{"formula": "Cs2KNaOAt2", "sg": "Immm, no. 71", "xc": "DFT (PBEsol)", "atomic volume [Å3/atom]": 38}
{"formula": "Rb4SiCN4", "sg": "C2/m", "xc": "DFT (PBEsol)", "atomic volume [Å3/atom]": 22}
{"formula": "Pt2CuAl", "sg": "Pmmm", "xc": "SCAN", "atomic volume [Å3/atom]": 13}
{"formula": "InGaAlVAs4", "sg": "Pm, no. 6", "case": "+0.8% axial strain in the [100] direction", "xc": "DFT (PBEsol)", "atomic volume [Å3/atom]": 24}
{"formula": "ScHfN", "sg": "P-6m2, no. 187", "xc": "DFT-LDA", "atomic volume [Å3/atom]": 15}
{"formula": "PdAl6Ge2", "sg": "P-62m, no. 189", "xc": "r2SCAN meta-GGA", "atomic volume [Å3/atom]": 17}
{"formula": "ordered Mg0.5Cd0.5Se", "sg": "I-42d, no. 122", "xc": "PBEsol+D3", "atomic volume [Å3/atom]": 27}
{"formula": "ZnSiO3", "sg": "Pm-3m, no. 221", "xc": "MACE-MPA-0 (machine-learned potential)", "atomic volume [Å3/atom]": 9, "expt.": "ZnSiO3 (C2/c): volume 11.05 Å³/atom (diffraction)"}
{"formula": "Pb4SnS3Se2", "sg": "Imm2", "xc": "HSE06 hybrid DFT", "atomic volume [Å3/atom]": 27}
{"formula": "Cs2Li4Br5Cl", "sg": "I-42m, no. 121", "xc": "DFT-LDA", "atomic volume [Å3/atom]": 26}
{"formula": "Ba2Cu", "sg": "P-3m1, no. 164", "xc": "PET-OMAD-S (machine-learned potential)", "atomic volume [Å3/atom]": 45}
{"formula": "ordered Zr0.5Ti0.5GeO4", "sg": "I-4, no. 82", "xc": "DFT (PBEsol)", "atomic volume [Å3/atom]": 10}
{"formula": "Zn2InAl2", "sg": "I4/mmm, no. 139", "xc": "PET-MAD-S 1.6 (machine-learned potential)", "atomic volume [Å3/atom]": 18}
{"formula": "ordered Al0.5In0.5P0.25As0.25Sb0.5", "sg": "Cm, no. 8", "case": "-1% axial strain in the [100] direction", "xc": "HISS", "atomic volume [Å3/atom]": 27}
{"formula": "KTe", "sg": "Pbam", "xc": "r²SCAN+D3(BJ)", "atomic volume [Å3/atom]": 35, "expt.": "KTe (P63/mmc): volume 42.70 Å³/atom (diffraction)"}
{"formula": "CsIrO2", "sg": "P-3m1, no. 164", "xc": "DFT (PBEsol)", "atomic volume [Å3/atom]": 15}
{"formula": "Tl2Ga2AlN5", "sg": "R3m, no. 160", "xc": "HSE06 hybrid DFT", "atomic volume [Å3/atom]": 13}
{"formula": "ZrVNiSi3", "sg": "Amm2", "xc": "MACE-MPA-0 (machine-learned potential)", "atomic volume [Å3/atom]": 14}
{"formula": "LaCuSnS3", "sg": "P21/m", "case": "+2% biaxial strain in the (001) plane", "xc": "CHGNet 0.3.0 (machine-learned potential)", "atomic volume [Å3/atom]": 25}
{"formula": "CrFe4Pd", "sg": "F-43m", "xc": "MS1", "atomic volume [Å3/atom]": 13}
{"formula": "TaAuAg", "sg": "P4/nmm, no. 129", "xc": "DFT (PBEsol)", "atomic volume [Å3/atom]": 17}
{"formula": "Au2ZnAsS4", "sg": "I-42m, no. 121", "xc": "DFT (PBEsol)", "atomic volume [Å3/atom]": 21}
{"formula": "α-Co", "sg": "P63/mmc, no. 194", "case": "-2% axial strain in the [1-100] direction", "xc": "r2SCAN meta-GGA", "atomic volume [Å3/atom]": 11, "expt.": "unstrained Co (P63/mmc): volume 11.08 Å³/atom (diffraction)"}
{"formula": "TiRhAl4", "sg": "Cmmm, no. 65", "xc": "r²SCAN+SOC", "atomic volume [Å3/atom]": 18}